Within AM05, Ba<sub>2</sub>La<sub>2</sub>NaAgS<sub>6</sub> in Amm2 is found to have an electron band mass of 0.75 m_e.

K<sub>2</sub>LiYI<sub>6</sub> in R3 was studied in PBEsol, where its elastic stiffness coefficient c<sub>13</sub> equals 10.26 GPa, its elastic stiffness coefficient c<sub>33</sub> equals 18.16 GPa, its elastic stiffness coefficient c<sub>44</sub> equals 5.78 GPa, its Hill-averaged Poisson ratio equals 0.342, its longitudinal wave speed c<sub>L</sub> in a polycrystal equals 2.354 km s⁻¹ and its transverse sound velocity v<sub>t</sub> of the polycrystalline aggregate equals 1.153 km s⁻¹.

Within PBEsol, CuBiW2O8 in P1 (-0.5% biaxial strain in the (001) plane) is found to have a volume of 13 Å³ per atom. As measured, unstrained CuBiW2O8 (P1) has a volume of 13.12 Å³/atom (diffraction).

Fe<sub>2</sub>Co in I4/mmm (at 8 GPa) was studied in PBEsol+SOC, where its total magnetic moment per atom equals 2.3 μ_B/atom.

Within WC, LiZn2GaO4 in I-42m (remark: doubtful: it includes the strain energy of another functional's geometry) is found to have a ΔH<sub>f</sub> of -1.8 eV per atom.

Within SCAN+rVV10, epsilon-Ag3Sn in Pmmn (-2% biaxial strain in the (001) plane) is found to have a volume of 18 Å³ per atom. When unstrained Ag3Sn (Pmmn) is measured, the volume is 18.49 Å³/atom (diffraction).

AgHg<sub>2</sub>AlSe<sub>2</sub>S<sub>2</sub> in Cm was studied in GW (G₀W₀@r²SCAN), where its theoretical E<sub>g</sub> equals 0.9 eV.

Within HSE06, Mg<sub>4</sub>Co in I4/m is found to have a DOS within ~0.2 eV of E<sub>F</sub> of 0.224 states/eV per atom.

Zr2NiZn in P4/mmm was studied in HSE06, where its bulk modulus B equals 125 GPa.

Within CAM-B3LYP, chalcopyrite-type CuPN<sub>2</sub> (-2.4% biaxial strain in the (110) plane) is found to have a theoretical E<sub>g</sub> of 6.5 eV.

Within PET-OMat-S (machine-learned potential), AuCu3Zn4 in P4/mmm (+4.5% shear strain between [100] and [001]) (remark: without LO-TO splitting) is found to have a top zone-centre optical mode of 210 1/cm.

Ca<sub>2</sub>InSn in P4/mmm was studied in PBEsol, where its frequency of the lowest Γ-point optical mode (negative values denote imaginary frequencies) equals 45.61 1/cm.

PtNi4 in I4/m was studied in r2SCAN, where its total magnetic moment per atom equals 0.7 μ_B/atom.

LiCdBiF<sub>6</sub> in P3 was studied in AM05 (remark: doubtful: it includes the strain energy of another functional's geometry), where its ΔH<sub>f</sub> equals -2.4 eV per atom.

Within r2SCAN, Pd<sub>2</sub>Al<sub>3</sub>Sn in Pn-3m is found to have a volume of 18 Å³ per atom.

Within HSE06, NbRh<sub>3</sub> in Pm-3m is found to have a volume of 14 Å³ per atom. Experiment gives it a volume of 14.34 Å³/atom (diffraction).

LuNbO<sub>4</sub> in P2/c was studied in r²SCAN+D3(BJ)-ATM, where its ΔH<sub>f</sub> equals -3.4 eV per atom.

cinnabar-type HgSe was studied in rev-vdW-DF2, where its theoretical E<sub>g</sub> equals 0.5 eV. Measurements on HgSe (F-43m) find a band gap of 0.0 eV (zero-gap material).

half-Heusler LiZnP (-1% biaxial strain in the (111) plane) was studied in r2SCAN, where its theoretical minimum direct energy gap equals 2.256 eV.

Within r2SCAN, Zr<sub>2</sub>PdH<sub>2</sub> in I4/mmm is found to have a ΔH<sub>f</sub> of -0.6 eV per atom.

Within HSE06, NbMoN in P4/nmm is found to have a volume of 12 Å³ per atom.

Within PBEsol, PtCuAgSb in F-43m (remark: without LO-TO splitting) is found to have a top zone-centre optical mode of 141 1/cm.

Cu<sub>3</sub>PSe<sub>4</sub> in I-42m was studied in r2SCAN, where its unit-cell parameter a equals 5.497 Å, its length of lattice vector c equals 10.83 Å, its mass per unit volume equals 5.457 g/cm³ and its average nearest-neighbor distance ⟨d<sub>NN</sub>⟩ equals 2.329 Å.

Within r2SCAN, NaCuHgSiS<sub>4</sub> in I-4 is found to have a mass per unit volume of 4.282 g/cm³, an average nearest-neighbor distance ⟨d<sub>NN</sub>⟩ of 2.284 Å, a unit-cell parameter a of 5.588 Å, a length of lattice vector c of 11.02 Å and a mean bond length between the Na site and its 4 nearest neighbours of 2.641 Å.